Computed values

BLYP run on zinc blende MgTe, at 3 GPa finished: theoretical lowest direct band-gap energy E_dir = 2.630 eV; vs lab value: MgTe (F-43m) at ambient pressure: band gap 3.6 eV
HSE06 run on B2 BaS, at 1.5 GPa finished: theoretical lowest direct band-gap energy E_dir = 2.488 eV, mh* (harmonic average over directions) = 0.443 m₀; vs lab value: BaS (NaCl type, Fm-3m) at ambient pressure: smallest direct gap 3.94 eV (single crystal, 2 K, direct gap at X point)
BEEF-vdW run on n-decane (C10H22), at 2 GPa finished: theoretical lowest direct band-gap energy E_dir = 7.256 eV
LDA run on SiGeO4 (P21) finished: theoretical lowest direct band-gap energy E_dir = 3.855 eV
rev-vdW-DF2 run on trigonal Bi2Se3 (P-3m1) finished: theoretical lowest direct band-gap energy E_dir = 0.370 eV; vs lab value: Bi2Se3 (rhombohedral, R-3m): band gap 0.3 eV (single crystal)
v2-sregTM run on rhombohedral Sc2SeTe2 (R-3m), +1.6% biaxial strain parallel to (0001) finished: theoretical lowest direct band-gap energy E_dir = 1.179 eV
HSE06 run on monoclinic Cd3SeTe4Zn2 (Cm), at 1.5 GPa finished: theoretical lowest direct band-gap energy E_dir = 1.617 eV, mh* (harmonic average over directions) = 0.249 m₀
revTPSS run on tetragonal LaNaO6Si2 (P4/mmm) finished: theoretical lowest direct band-gap energy E_dir = 4.203 eV
r2SCAN+D3(BJ) run on rhombohedral C4Cl3CoO4Si (R3), at 4.5 GPa finished: theoretical lowest direct band-gap energy E_dir = 4.178 eV
HSE06 run on CaC4O4 (I41/amd), +0.8% uniaxial strain along [100] finished: theoretical lowest direct band-gap energy E_dir = 5.581 eV, elastic strain energy = 0.162 meV per atom, uniaxial stress σ (positive in tension) = 0.773 GPa
HSE06@PBE run on orthorhombic CdO4SnZn (Pmma), uniaxially strained by -3% along [001] finished: theoretical lowest direct band-gap energy E_dir = 2.157 eV
GAM run on tetragonal ClOSb (P4/nmm) finished: theoretical lowest direct band-gap energy E_dir = 2.686 eV
HSE06 run on trigonal Se6SnTiZr (P312) finished: theoretical lowest direct band-gap energy E_dir = 0.784 eV
PBEsol run on Cs2UO2Cl4 (C2/m), +1.5% biaxial strain in the (001) plane finished: theoretical lowest direct band-gap energy E_dir = 2.363 eV
HSE06 run on Ta2Co2AlSb (I-42d) finished: theoretical lowest direct band-gap energy E_dir = 1.361 eV
HSE06 run on tetragonal CdSe (P4_2/mnm), +4.5% biaxial strain parallel to (100) finished: theoretical lowest direct band-gap energy E_dir = 1.381 eV, avg. in-plane stress (+ = tension) = 2.662 GPa; vs lab value: unstrained CdSe (hexagonal, P63mc): band gap 1.7 eV
r2SCAN run on Zn3Al2S5Se (R3), +2% biaxial strain in the (0001) plane finished: theoretical lowest direct band-gap energy E_dir = 2.756 eV
PBEsol run on Cs2MgCdAg2S4 (C222), on the lattice of Cs2MgZnAg2S4 finished: theoretical lowest direct band-gap energy E_dir = 2.142 eV
HSE06 run on trigonal Al3As8Ga3In2 (P3m1), P3m1-ordered, unlike-pair fraction 0% finished: theoretical lowest direct band-gap energy E_dir = 1.092 eV, total energy minus that of the P3m1 configuration in which 20% of pairs are unlike = -1.101 meV per atom
PBEsol run on ilmenite-type GeO3Zn (R-3), applied [0001]–[1-100] shear of +1.5% finished: theoretical lowest direct band-gap energy E_dir = 2.475 eV
HSE06 run on rhombohedral Li7O6Ta (R3), +1% biaxial strain parallel to (10-10) finished: theoretical lowest direct band-gap energy E_dir = 6.330 eV, mh* (harmonic average over directions) = 1.162 m₀, elastic strain energy = 1.003 meV per atom, avg. in-plane stress (+ = tension) = 1.962 GPa
HSE12 run on Ba2SrIn3Ge3H3 (R3), on the lattice of Ba2SrIn3Sn3H3 finished: theoretical lowest direct band-gap energy E_dir = 0.522 eV
HSE06+D3 run on triclinic C4H5N3O2 (P1), uniaxially strained by +3% along [100] finished: theoretical lowest direct band-gap energy E_dir = 3.359 eV, mh* (harmonic average over directions) = 1.539 m₀
sX-LDA run on orthorhombic Al2As3In (Cmc2_1), uniaxially strained by +1.5% along [001] finished: theoretical lowest direct band-gap energy E_dir = 1.476 eV